Computed values

Task: estimate the DFT-PBE result for Ga$_{4}$TeSe$_{3}$ [P3m1].
Answer: orientationally averaged effective hole mass (harmonic average) 0.149 m0

Task: estimate the r2SCAN+rVV10 result for tetragonal silver indium sulfide (-2% equibiaxial strain in (110)).
Answer: orientationally averaged effective hole mass (harmonic average) 0.359 m0

Task: estimate the DFT-PBEsol result for LaLuO3 [P21/m] (-1% biaxial strain in the (001) plane).
Answer: orientationally averaged effective hole mass (harmonic average) 3.889 m0, strain energy 1.182 meV/atom and mean biaxial stress (tension positive) -1.288 GPa

Q: What does r2SCAN+rVV10 give for Hf$_{2}$SnO$_{6}$ [P$\bar{3}$m1]?
A: The orientationally averaged effective hole mass (harmonic average) is 0.959 m0.

Q: What does DFT-PBEsol give for a sheet of W2S3Se?
A: The orientationally averaged effective hole mass (harmonic average) is 0.426 m0.

Q: What does DFT (LDA) give for KNaZn$_{2}$F$_{6}$ [Fm$\bar{3}$m] (remark: doubtful)?
A: The orientationally averaged effective hole mass (harmonic average) is 1.111 m0.

Task: estimate the GLLB-SC result for cubic cesium lead bromide (+1.6% strain along [111], no Poisson relaxation).
Answer: orientationally averaged effective hole mass (harmonic average) 0.211 m0
Experimentally, unstrained CsPbBr3 (Pnma) has a hole mass of 0.26 m_e (angle-resolved photoelectron spectroscopy).

Q: What does AM05 give for Pb$_{3}$Zr$_{2}$TiO$_{9}$ [Amm2]?
A: The orientationally averaged effective hole mass (harmonic average) is 0.570 m0.